Computed values

Crystal, Space group, System, Functional, Remark, Result, measured
AuBaCaSb, F-43m, -, DFT (PBEsol), -, directionally averaged hole effective mass (harmonic mean) 0.214 m_e; shear modulus (VRH average) 13.74 GPa; Young's modulus (Voigt–Reuss–Hill average) 37.22 GPa; elastic stiffness c11 79.75 GPa; elastic stiffness c12 24.16 GPa, -
TaAl3, Pm-3m, -, r2SCAN meta-GGA, -, bulk modulus K 138 GPa, -
ordered In0.5Ga0.5As, Pmc21, -, DFT-LDA, -, volume 24.8 Å^3/atom, -
Ti2TaNbC4, P4mm, -, r2SCAN meta-GGA, -, volume 10.7 Å^3/atom, -
gallium(II) sulfide, R-3m, -, evGW@r2SCAN, -, calculated electronic band gap 2.88 eV, "GaS (3-layer polytype, R-3m): band gap 2.55 eV (film, room-temperature photoluminescence)"
CaCdMg2O4, Cmmm, -, r2SCAN meta-GGA, -, volume 11.7 Å^3/atom, -
Al4NP2As, Cm, -, r2SCAN meta-GGA, doubtful, "orientationally averaged electronic relative permittivity εr,∞ 7.736; direction-averaged n(0) 2.781", -
BaBr3Cs, R-3c, -, r2SCAN+rVV10, -, formation energy from the elements -2.46 eV per atom, -
AgBiCd, P63mc, -, SevenNet-0 (machine-learned potential), -, volume 26.5 Å^3/atom, -
Cu2MnSbS4, I-42m, -, HSE06 hybrid DFT, -, calculated electronic band gap 0.00 eV, -
As2LaNi2Zn, P-3m1, on the lattice of MgLaNi2As2, DFT (PBEsol), -, ρph(300 K) in the ab plane 65.32 μΩ·cm; 300 K lattice-scattering resistivity along c 75.24 μΩ·cm; electron-phonon coupling parameter 0.648; conduction-electron mean free path at 300 K 3.008 nm, -
magnesium metasilicate, R32, at 4 GPa, GW (G0W0 from r2SCAN), -, calculated minimum direct band gap 8.765 eV, "MgSiO3 (enstatite, Pbca) at ambient pressure: band gap 8.8 eV (300 K, normal-incidence specular reflectance)"
Ir3Zn, P4/mmm, -, HSE06 hybrid DFT, -, formation energy from the elements -0.09 eV per atom, -
LiO6Sc2Ta, R3, -, MACE-MPA-0 (machine-learned potential), -, formation energy from the elements -3.25 eV per atom, -
Ni2PdPtSi2, P4mm, -, DFT (PBEsol), -, "ab-plane ρ × λ 24.76 10⁻¹⁶ Ω m²; ρλ along the c-axis 34.46 10⁻¹⁶ Ω m²; Poisson's ratio (Voigt–Reuss–Hill average) 0.348; speed of sound (longitudinal, polycrystalline) 5.530 km s⁻¹; polycrystalline transverse sound velocity 2.669 km s⁻¹; Debye temperature (elastic) 385.2 K", -
ScHf3O2S2, P3m1, -, HSE12s, -, DOS within ~0.2 eV of EF 0.506 states/eV per atom, -
ordered Cs0.4Li0.6H, C2/m, -, DFT (PBEsol), -, volume 16.4 Å^3/atom, -
scandium vanadate, Cmcm, on the lattice of AlVO4, HSE06 hybrid DFT, -, calculated electronic band gap 4.31 eV, "unstrained ScVO4 (I41/amd): optical gap 3.49 eV (77 K, lowest band of the luminescence excitation spectrum)"
GaVO4, F-43m, -, DFT (PBEsol), -, shear modulus (VRH average) 18.43 GPa; Young's modulus (Voigt–Reuss–Hill average) 51.92 GPa; elastic stiffness c11 109.2 GPa; elastic stiffness c12 87.22 GPa; elastic stiffness c44 26.04 GPa, -
dinickel boride, C2/m, -, r2SCAN meta-GGA, -, electron-phonon coupling parameter 0.184; conduction-electron mean free path at 300 K 12.01 nm, -
GeBi2Se4, R-3m, at 1 GPa, RS-DDH, -, calculated minimum direct band gap 0.526 eV, -
Se6Ti2V, R-3, -, r2SCAN+D3(BJ), -, minimum optical phonon frequency ω_min at the Γ point (imaginary modes negative) 105.3 cm^-1, -
ordered PbSe0.8Te0.2, Immm, -, PET-OMat-S (machine-learned potential), -, formation energy from the elements -0.53 eV per atom, -
AgCu2PSe4, I-42m, -, PET-MAD-S 1.6+D3(BJ) (machine-learned potential), -, volume 21.3 Å^3/atom, -